Simulation summary

| compound | space group | system | theory | result | experiment |
|---|---|---|---|---|---|
| YFAt2 | Cm | - | HSE06+D3(BJ) | cell volume per atom 28.1 Å^3/atom | - |
| orthorhombic LaScO3 | Pnma | +1.6% biaxial strain in the (001) plane | RS-DDH | calculated minimum vertical band gap 6.362 eV | unstrained LaScO3 (Pnma): band gap 6.0 eV (onset of optical conductivity) |
| K3Bi3TeS2Se3 | Cm | - | r²SCAN | direction-averaged optical dielectric constant 8.087; static refractive index n(0) averaged over directions 2.844 | - |
| YNiAuZn | R3m | +0.75% (0001) biaxial strain | MS-PBEl | cell volume per atom 18.5 Å^3/atom | - |